Calculated properties

formula  symmetry  case  theory  result  experimental value
Ti2ZrHfO8  P422  -  r2SCAN meta-GGA  unit cell dimension a 5.069 Å; cell length c 4.876 Å; volumetric mass density 6.539 g/cm³; mean distance to the closest neighbouring atom 1.922 Å; Ti–neighbour distance averaged over the 4 closest atoms 1.868 Å  -
Sn2Zr2S7Se  P3m1  Sb atom occupying a Sn lattice site (Sb_{Sn}) (site 1 of 2), x_Sb = 16.7%  PBE+D3(BJ)  unit cell dimension a 3.664 Å; cell length c 23.34 Å; average distance from the dopant site to its 6 nearest neighbors 2.629 Å; ΔV_atom/V_atom 0.198 %  -
Cu2CeGe2  I4/mmm  Ga atom occupying a Ge lattice site (Ga_{Ge}), 1-in-10 replacement  DFT (PBE)  unit cell dimension a 4.166 Å; cell length c 10.21 Å; average distance from the dopant site to its 5 nearest neighbors 2.458 Å; ΔV_atom/V_atom -0.036 %  -
Al3Ag  Cmmm  Pd atom occupying an Ag lattice site (Pd_{Ag}), 1-in-8 replacement  r2SCAN meta-GGA  unit cell dimension a 5.610 Å; b lattice parameter 8.036 Å; cell length c 2.863 Å; average distance from the dopant site to its 12 nearest neighbors 2.797 Å; ΔV_atom/V_atom -1.011 %  -
SnHfS2Se2  Cm  Cl atom occupying a Se lattice site (Cl_{Se}) (site 3 of 3), x_Cl = 12.5%  DFT (PBEsol)  unit cell dimension a 12.94 Å; b lattice parameter 7.460 Å; cell length c 7.307 Å; average distance from the dopant site to its 3 nearest neighbors 2.759 Å; ΔV_atom/V_atom 0.991 %  -
ZnCd2MgTe4  Amm2  -  DFT (PBE)  unit cell dimension a 4.578 Å; b lattice parameter 9.179 Å; cell length c 12.96 Å; volumetric mass density 5.031 g/cm³; mean distance to the closest neighbouring atom 2.761 Å; Zn–neighbour distance averaged over the 4 closest atoms 2.719 Å  -
Na2HCl  R-3m  -  DFT (PBEsol)  unit cell dimension a 3.712 Å; cell length c 18.25 Å; volumetric mass density 1.885 g/cm³; mean distance to the closest neighbouring atom 2.581 Å; smallest interatomic separation 2.530 Å  -
Bi5SbTe9  -  sheet  r2SCAN meta-GGA  unit cell dimension a 4.382 Å; b lattice parameter 22.81 Å; mean distance to the closest neighbouring atom 3.080 Å; geometric thickness (center to center of the outermost atoms) 7.548 Å; Te–neighbour distance averaged over the 3 closest atoms 3.117 Å  -
rock-salt AgBr  Fm-3m  Hg substituting for Ag, 1 in 16  DFT (PBEsol)  unit cell dimension a 5.699 Å; average distance from the dopant site to its 6 nearest neighbors 2.989 Å; ΔV_atom/V_atom 1.381 %  -
SnGeSSe3  -  sheet  DFT (PBEsol)  unit cell dimension a 3.652 Å; b lattice parameter 6.327 Å; mean distance to the closest neighbouring atom 2.527 Å; geometric thickness (center to center of the outermost atoms) 3.097 Å; Sn–neighbour distance averaged over the 6 closest atoms 2.646 Å; Ge–neighbour distance averaged over the 6 closest atoms 2.550 Å  -
MoW2Si6  Fmmm  -  r2SCAN meta-GGA  unit cell dimension a 4.541 Å; b lattice parameter 7.809 Å; cell length c 13.62 Å; volumetric mass density 8.694 g/cm³; mean distance to the closest neighbouring atom 2.587 Å; smallest interatomic separation 2.574 Å  -
GeSi3  P1  -  DFT (PBEsol)  unit cell dimension a 3.890 Å; b lattice parameter 6.732 Å; cell length c 10.28 Å  -
MoW3S8  Pmm2  P atom occupying a S lattice site (P_{S}) (site 1 of 4), 1-in-16 replacement  PBE+D3(BJ)  unit cell dimension a 3.164 Å; b lattice parameter 11.92 Å; cell length c 5.480 Å; average distance from the dopant site to its 3 nearest neighbors 2.419 Å; ΔV_atom/V_atom -0.895 %  -
zinc-blende indium(III) arsenide  F-43m  Se atom occupying an As lattice site (Se_{As}), 1-in-16 replacement  DFT (PBE)  unit cell dimension a 6.215 Å; average distance from the dopant site to its 4 nearest neighbors 2.796 Å; ΔV_atom/V_atom 1.254 %  -
In4Se3S  -  sheet  r2SCAN meta-GGA  unit cell dimension a 3.998 Å; b lattice parameter 6.918 Å; mean distance to the closest neighbouring atom 2.606 Å; geometric thickness (center to center of the outermost atoms) 5.372 Å; Se–neighbour distance averaged over the 3 closest atoms 2.645 Å  -
chalcopyrite copper indium sulfide  I-42d  -  DFT (PBE)  unit cell dimension a 5.575 Å; cell length c 11.21 Å  a = 5.523, c = 11.125 Å (single crystal, powder X-ray diffraction)
dhcp palladium  -  -  r2SCAN meta-GGA  unit cell dimension a 2.757 Å; cell length c 9.122 Å  -
AlGa2N3  P3m1  C atom occupying a N lattice site (C_{N}) (site 1 of 6), x_C = 16.7%  DFT (PBEsol)  unit cell dimension a 3.153 Å; cell length c 15.73 Å; average distance from the dopant site to its 4 nearest neighbors 2.012 Å; ΔV_atom/V_atom 1.964 %  -
Li2MnSiO4 (lithium manganese orthosilicate)  Fmm2  -  DFT (PBEsol)  unit cell dimension a 6.239 Å; b lattice parameter 6.248 Å; cell length c 8.500 Å  -
CuH2  P42/mnm  -  DFT-LDA  unit cell dimension a 4.189 Å; cell length c 2.386 Å; volumetric mass density 5.200 g/cm³; mean distance to the closest neighbouring atom 1.671 Å; smallest interatomic separation 1.671 Å  -
Ni5PtMn2  P4/mmm  -  DFT (PBEsol)  unit cell dimension a 5.071 Å; cell length c 3.571 Å  -
Zn5Se2Te3  Cm  -  DFT (PBEsol)  unit cell dimension a 7.235 Å; b lattice parameter 4.177 Å; cell length c 17.18 Å  -
Hf2SSe3  P3m1  -  PBE+D3(BJ)  unit cell dimension a 3.688 Å; cell length c 23.96 Å  -
MoNbSe2S2  P-6m2  -  PBE+D3(BJ)  unit cell dimension a 3.278 Å; cell length c 12.36 Å  -
MgCd3Zn4O8  Cm  Cu substituting for Zn (site 1 of 3), 12.5% Cu  DFT (PBEsol)  unit cell dimension a 11.86 Å; b lattice parameter 6.685 Å; cell length c 5.320 Å; average distance from the dopant site to its 4 nearest neighbors 1.988 Å; ΔV_atom/V_atom -0.362 %  -
TiAl (titanium aluminide)  Pmmm  -  DFT (PBE)  unit cell dimension a 3.071 Å; b lattice parameter 3.816 Å; cell length c 8.594 Å  -
fluorite-type CoSi2  Fm-3m  Zn substituting for Si, 1 in 16  DFT (PBEsol)  unit cell dimension a 5.344 Å; average distance from the dopant site to its 4 nearest neighbors 2.377 Å; ΔV_atom/V_atom 0.976 %  -
hexagonal graphite (carbon)  -  Li at a substitutional site (Li_{C}) (site 1 of 2), 1-in-48 replacement  rVV10  unit cell dimension a 2.475 Å; cell length c 6.896 Å; average distance from the dopant site to its 3 nearest neighbors 2.073 Å; ΔV_atom/V_atom 3.241 %  -
Ga2CuLiSe4  I-4  Ge atom occupying a Ga lattice site (Ge_{Ga}) (site 2 of 2), 1-in-8 replacement  r2SCAN meta-GGA  unit cell dimension a 5.728 Å; cell length c 11.08 Å; average distance from the dopant site to its 4 nearest neighbors 2.546 Å; ΔV_atom/V_atom 1.240 %  -
NiAs-type chromium antimonide  -  -  DFT (PBE)  unit cell dimension a 4.021 Å; cell length c 5.882 Å; volumetric mass density 7.005 g/cm³; mean distance to the closest neighbouring atom 2.748 Å; smallest interatomic separation 2.748 Å  a = 4.11, c = 5.46 Å (NiAs type), density 7.11 g/cm³
MnSe  R-3m  Al substituting for Mn, 1 in 14  DFT (PBE)  unit cell dimension a 3.804 Å; cell length c 9.378 Å; average distance from the dopant site to its 6 nearest neighbors 2.647 Å; ΔV_atom/V_atom -0.335 %  -
Ba2As2Se5  P21  -  DFT (PBE)  unit cell dimension a 9.513 Å; b lattice parameter 12.59 Å; cell length c 10.25 Å  a = 9.476, b = 12.36, c = 10.042 Å (monoclinic Ba2As2Se5 type, single crystal, 293 K, single-crystal XRD, on the paper's own axes)